PBE0@PBE predicts that Al3PAsSb in P3m1 (+1.5% shear strain between [0001] and [11-20]) has a calculated minimum direct band gap of 2.059 eV.
PBE gives MgCuO2 in P-6m2 (remark: without LO-TO splitting) a top zone-centre optical mode of 522 cm^-1.
PBEsol predicts that petedunnite (CaZnSi2O6) has a calculated energy gap of 4.09 eV.
PBEsol gives RuCo in R-3m (at the lattice parameters of RuIr) a density of electronic states g(E) within roughly 0.2 eV on either side of the Fermi level of 1.712 states/eV per atom, a mean carrier speed at the Fermi energy of 3.374 10⁵ m/s, a spin polarization near the Fermi level of -18.89 % and a maximum spin magnetic moment on a single atom of 1.483 μ_B.
PBE+D4 gives CuZn in R-3m a volume of 12.7 A^3/atom. In experiments on CuZn (Pm-3m), the volume is 12.77 Å³/atom (diffraction).
SevenNet-0 (machine-learned potential) gives LaTiO3 (lanthanum titanium trioxide) in I4/mcm a volume of 12.4 A^3/atom. Experiment gives LaTiO3 (Pm-3m) a volume of 12.05 Å³/atom (diffraction).
PBEsol gives Zr3GeO8 in I-42m (remark: doubtful: it includes the strain energy of another functional's geometry) an enthalpy of formation of -3.10 eV atom⁻¹.
PET-OMat-S (machine-learned potential) predicts that Co2NiSn6 in P-3m1 (remark: without LO-TO splitting) has a top zone-centre optical mode of 195 cm^-1.
PBE+D3(BJ) predicts that Cd2Hg2SeSTe2 in Pmm2 has an enthalpy of formation of -0.29 eV atom⁻¹.
PBE gives TaAgCo2 in P4/mmm (at the lattice parameters of TaRuCo2) a mean carrier speed at the Fermi energy of 2.801 10⁵ m/s and a maximum spin magnetic moment on a single atom of 0.000 μ_B.
PET-OMat-S (machine-learned potential) gives 2H-gold a wavenumber of the lowest-lying optical phonon at the Brillouin zone centre (negative if imaginary) of 36.87 cm^-1.
r²SCAN predicts that marcasite-type ruthenium diantimonide (under biaxial strain of +1.5% in the (100) plane) (remark: without LO-TO splitting) has a top zone-centre optical mode of 237 cm^-1.
LDA predicts that Sr2ZrRuO6 in I4/m (at 4.5 GPa) has a net magnetization of 0.20 μB/atom.
PBE+D3(BJ) predicts that Al7P3As4 in C2 (remark: doubtful: it includes the strain energy of another functional's geometry) has an enthalpy of formation of -0.48 eV atom⁻¹.
LDA gives SnCdO2 in Cm (remark: doubtful) a density of electronic states g(E) within roughly 0.2 eV on either side of the Fermi level of 0.015 states/eV per atom.
GFN1-xTB (tight binding) predicts that Si2CGe in P-4m2 (under biaxial strain of -2% in the (001) plane) has a volume of 16.0 A^3/atom.
PET-MAD-S 1.6 (machine-learned potential) gives Mg4SnN4 in P-43m a wavenumber of the lowest-lying optical phonon at the Brillouin zone centre (negative if imaginary) of 199.5 cm^-1.
PBE predicts that Sr2HfZrO6 in Amm2 (remark: doubtful) has a m_h* (harmonic average over directions) of 1.478 m₀.
PBEsol gives IrPtGeSi in Pmn2_1 an enthalpy of formation of -0.62 eV atom⁻¹.
optB88-vdW predicts that Ag3Sb in Pm-3m has a single-crystal elastic constant C44 of 24.05 GPa.
r²SCAN gives Sn6SeTe5 in P2/m a volume of 31.5 A^3/atom.
PBE predicts that wurtzite beryllium monoxide (under biaxial strain of +3.6% in the (0001) plane) has a volume of 7.4 A^3/atom. In experiments on unstrained BeO (P63mc), the volume is 6.90 Å³/atom (diffraction).
PBE predicts that BaTiSe3 (barium titanium selenide) in Amm2 has a volume of 26.8 A^3/atom.
r2SCAN+D3(BJ) gives rutile SnO2 in P42/mnm a calculated minimum direct band gap of 1.843 eV. As measured, it has a band gap of 3.6 eV (rutile, single crystal).